{"compound": "K₆B₂AsP₃", "space_group": "P1, #1", "method": "r²SCAN", "hole mass (harmonic mean over directions) [m_e]": 1.165, "highest zone-centre vibration of the computed cell [cm⁻¹]": 1128, "energy of mixing from K3BP2 and K3BAs2 in the C2/c structure [meV/atom]": 0.251}
{"compound": "VMoS3Se", "space_group": "P1", "method": "r2SCAN+D3(BJ)", "density [g/cm³]": 4.958, "mean distance to the nearest neighbour [Å]": 2.370, "mean distance from V to its 6 nearest neighbours [Å]": 2.384}
{"compound": "PbGeP₂", "space_group": "I-42d, #122", "method": "r²SCAN", "remark": "without LO-TO splitting", "top optical phonon [cm-1]": 376}
{"compound": "CdI2-type PdTe₂", "method": "SevenNet-l3i5 (machine-learned potential)", "lowest optical phonon at the zone centre (negative if imaginary) [cm⁻¹]": 71.78}
{"compound": "F", "space_group": "R-3m, #166", "system": "at 3 GPa", "method": "r2SCAN+D3(BJ)", "remark": "without LO-TO splitting", "top optical phonon [cm-1]": 1034}
{"compound": "PtTa₅", "space_group": "Cmmm, #65", "method": "PBEsol", "density of states within about 0.2 eV of the Fermi level [states/eV per atom]": 0.752, "shear modulus (Hill average) [GPa]": 80.26, "Young's modulus (Hill average) [GPa]": 215.5, "Poisson's ratio (Hill average)": 0.343, "longitudinal speed of sound in a polycrystal [km/s]": 4.336, "transverse speed of sound in a polycrystal [km/s]": 2.121}
{"compound": "Ir₂Ti₂Ca", "space_group": "I4/mmm, #139", "method": "rMS-RPBEl", "energy of formation [eV/atom]": -0.65}
{"compound": "AgCuTl2Se4", "space_group": "I-42m", "method": "r²SCAN", "density [g/cm³]": 6.784, "mean distance to the nearest neighbour [Å]": 2.508, "lattice constant a [Å]": 6.101, "lattice constant c [Å]": 11.79, "mean distance from Tl to its 4 nearest neighbours [Å]": 2.717}
{"compound": "ordered Sn₀.₅Ge₀.₄Si₀.₁", "space_group": "Imm2, #44", "system": "at 4 GPa", "method": "SG4", "volume [Å³/atom]": 26.2}
{"compound": "GaNi", "space_group": "Cmcm, #63", "measured": "GaNi (Pm-3m): volume = 12.09 Å³/atom (diffraction)", "method": "PBEsol", "volume [Å³/atom]": 12.3}
{"compound": "GaInS₂Se", "space_group": "Cmc2₁, #36", "system": "-2.25% uniaxial strain along [010]", "method": "r2SCAN+D3(BJ)", "volume [Å³/atom]": 22.9}
{"compound": "GaIn₂P₂As", "space_group": "I-4m2, #119", "method": "r²SCAN", "volume [Å³/atom]": 24.7}
{"compound": "AlAuS₂", "space_group": "R-3m, #166", "method": "LDA", "remark": "without LO-TO splitting", "top optical phonon [cm-1]": 489}
{"compound": "ordered Ga₀.₅Al₀.₅BP₂", "space_group": "Amm2, #38", "method": "r²SCAN", "calculated band gap [eV]": 1.00}
{"compound": "eta-Ti₃N₂", "space_group": "R-3m, #166", "system": "at 15 GPa", "method": "HSE12", "lowest optical phonon at the zone centre (negative if imaginary) [cm⁻¹]": 183.8}
{"compound": "In₂ZnLaAg", "space_group": "I4mm, #107", "method": "WC", "volume [Å³/atom]": 22.8}